DFT results

Compound & Symmetry & Case & Theory & Remark & Result & lab value \\
\hline
cubic Zn$_{3}$Zr & Pm$\bar{3}$m, cubic & - & GGA-PBEsol & without LO-TO splitting & highest optical phonon frequency at Γ 224 cm^-1 & - \\
cubic AlCr$_{4}$CuS$_{8}$ & F$\bar{4}$3m, cubic & at 9 gigapascals & GGA-PBEsol & - & net magnetic moment μ 0.85 μB/atom & - \\
zinc-blende GaSb & F$\bar{4}$3m, cubic & - & PET-OMat-S (machine-learned potential) & - & Vickers hardness H$_{V}$ from an empirical formula 4.581 GPa; longitudinal sound speed in the polycrystalline material 4.033 km/s; transverse wave speed c$_{T}$ in a polycrystalline solid 2.393 km/s; Debye temperature from elastic constants 253.9 K & microindentation hardness 4.48 GPa, longitudinal speed of sound 4.26 km/s (298 K), transverse speed of sound 2.52 km/s, Debye temperature 266 K (zincblende, 300 K) \\
orthorhombic Co$_{2}$Ni$_{3}$Si$_{10}$ & Immm, orthorhombic & +1.6% [010] uniaxial strain & GGA-PBEsol & - & cell volume per atom 12.7 A^3/atom & - \\
orthorhombic KO$_{6}$ScTi$_{2}$ & Amm2, orthorhombic & - & MACE-MPA-0+D3(BJ) (machine-learned potential) & without LO-TO splitting & highest optical phonon frequency at Γ 814 cm^-1 & - \\
Bi2CoAlO6 & P4/mmm & - & LAK & - & largest local magnetic moment (spin contribution) 0.000 μ_B & - \\
hexagonal C$_{2}$SiSn & P6$_{3}$mc, hexagonal & +1.5% [11$\bar{2}$0] uniaxial strain & DFT-LDA & - & effective mass of electrons 0.36 m_e & - \\
orthorhombic O$_{2}$Si & C222$_{1}$, orthorhombic & (100) plane strained biaxially by -1.5% & r²SCAN & - & effective mass of electrons 0.54 m_e & O2Si (amorphous): electron mass 0.5 m_e (film, tunnelling effective mass, thermally grown thin oxide, Fowler-Nordheim tunnelling) \\
Cl$_{2}$Co & - & atomically thin sheet, +1.2% in-plane biaxial strain & GGA-PBEsol & - & net magnetic moment μ 1.00 μB/atom & - \\
tetragonal Al$_{3}$As$_{2}$P & I$\bar{4}$m2, tetragonal & - & PBE+D3(BJ) & - & C$_{33}$ 115.5 GPa; C$_{44}$ 55.64 GPa; Voigt-Reuss-Hill Poisson ratio ν$_{VRH}$ 0.270; Vickers hardness H$_{V}$ from an empirical formula 6.429 GPa; longitudinal sound speed in the polycrystalline material 6.385 km/s; transverse wave speed c$_{T}$ in a polycrystalline solid 3.587 km/s & - \\
orthorhombic CoNiPt$_{2}$ & Cmmm, orthorhombic & +2% (010) biaxial strain, out-of-plane dimension fixed & EAM (force field) & - & E$_{strain}$ 14.84 meV per atom; average in-plane stress (tensile positive) 9.028 GPa & - \\
DyCeFe2Si2 & P4mm & -0.5% biaxial strain in the (001) plane & GGA-PBEsol & - & a 3.976 Å; c-axis lattice parameter 6.466 Å; volumetric mass density 7.644 g/cc; average nearest-neighbor distance ⟨d$_{NN}$⟩ 2.484 Å; shortest center-to-vertex distance in the Si coordination polyhedron 2.295 Å; maximum first-shell bond length around silicon 2.311 Å & - \\
W2GeSiO8 & Pmmm & - & GGA-PBE & - & cell volume per atom 10.4 A^3/atom & - \\
WMoS3Se & P3m1 & -0.75% biaxial strain in the (0001) plane & HSE06@PBE & - & calculated minimum vertical band gap 1.947 eV & - \\
TiWCu2 & Pmm2 & - & EAM (force field) & doubtful: it relaxed to a cell whose proportions differ from the given one's by over 8%; without LO-TO splitting & highest optical phonon frequency at Γ 258 cm^-1 & - \\
antifluorite Li$_{2}$Se & - & - & GGA-PBEsol & - & lowest optical phonon frequency at Γ (imaginary shown as negative) 288.0 cm^-1; mean electronic dielectric constant ε$_{∞}$ 4.428; polarization-averaged long-wavelength refractive index 2.104; Δn (n$_{e}$ − n$_{o}$) 0.000 & - \\
hexagonal N$_{2}$NbTa & P$\bar{6}$m2, hexagonal & ordered P$\bar{6}$m2 structure with 62% unlike-atom pairs & PET-MAD-S 1.6 (machine-learned potential) & - & cell volume per atom 10.8 A^3/atom & - \\
rhombohedral S$_{8}$Sn$_{3}$Zr & R$\bar{3}$m, rhombohedral & -3% uniaxial deformation along [0001], cell otherwise fixed & GGA-PBE & - & m$_{h}$* (harmonic average over directions) 0.466 m_e; E$_{strain}$ 5.591 meV per atom; uniaxial stress (tension positive) -2.374 GPa & - \\
B2 ScCu & Pm-3m & - & GGA-PBEsol & - & compression modulus 97 GPa & - \\
cubic AuLiSnZn & F$\bar{4}$3m, cubic & at 4.5 gigapascals & WC & - & DOS near E$_{F}$ (about ±0.2 eV) 0.226 states/eV per atom; average band velocity magnitude at E$_{F}$ 10.74 10⁵ m/s & - \\
B2 ClCs & - & (001) plane strained biaxially by +1.5% & GGA-PBE & - & volumetric mass density 3.663 g/cc; average nearest-neighbor distance ⟨d$_{NN}$⟩ 3.674 Å; shortest center-to-vertex distance in the Cl coordination polyhedron 3.674 Å; maximum first-shell bond length around chlorine 3.674 Å; out-of-plane strain normal to (001) -0.454 % & unstrained ClCs (Pm-3m): density 3.97 g/cm³ (288 to 298 K) \\
hexagonal Mn$_{3}$P$_{4}$V$_{2}$ & P6$_{3}$/mmc, hexagonal & - & GGA-PBE & - & largest local magnetic moment (spin contribution) 2.810 μ_B & - \\
orthorhombic CdPbSeTe & Pmm2, orthorhombic & - & PET-OMat-S (machine-learned potential) & - & formation enthalpy -0.40 eV atom⁻¹ & - \\
hexagonal BaPtSb & P$\bar{6}$m2, hexagonal & - & r²SCAN & - & cell volume per atom 29.8 A^3/atom & - \\
MoReS4 & P-6m2 & at 4 GPa & r2SCAN+rVV10 & - & DOS near E$_{F}$ (about ±0.2 eV) 0.469 states/eV per atom & - \\
CuAu-ordered AsGa$_{2}$P & - & -0.5% [001] uniaxial strain & mBJ & - & calculated bandgap energy 2.00 eV & unstrained AsGa2P (alloy, F-43m): band gap 2.0 eV (300 K) \\
cubic AlCs$_{3}$F$_{6}$ & Fm$\bar{3}$m, cubic & +2% [111] uniaxial strain & r²SCAN & - & cell volume per atom 19.9 A^3/atom & unstrained AlCs3F6 (Fm-3m): volume 20.26 Å³/atom (diffraction) \\
SiGe & I-4m2 & - & GGA-PBE & - & calculated bandgap energy 0.51 eV & Si0.5Ge0.5 (alloy, amorphous): optical gap 1.45 eV (film, hydrogenated a-Si,Ge:H, about 50 at.% Ge, glow discharge, Tauc plot) \\
L10 CuNi & - & - & MEAM (force field) & - & lowest optical phonon frequency at Γ (imaginary shown as negative) 186.0 cm^-1 & - \\
trigonal BBi$_{2}$Ga & P3m1, trigonal & - & PET-MAD-S 1.6 (machine-learned potential) & - & C$_{44}$ 27.28 GPa; Voigt-Reuss-Hill Poisson ratio ν$_{VRH}$ 0.244; longitudinal sound speed in the polycrystalline material 3.376 km/s; transverse wave speed c$_{T}$ in a polycrystalline solid 1.964 km/s; Debye temperature from elastic constants 218.3 K & - \\
tetragonal La$_{2}$Ni$_{2}$O$_{7}$Sr & I4/mmm, tetragonal & - & PBE+U & - & a 3.882 Å; c-axis lattice parameter 20.35 Å & - \\
orthorhombic Pb$_{2}$SeTe & Imma, orthorhombic & - & GFN1-xTB (tight binding) & - & relative energy vs. R$\bar{3}$m ordering 26.94 meV per atom & - \\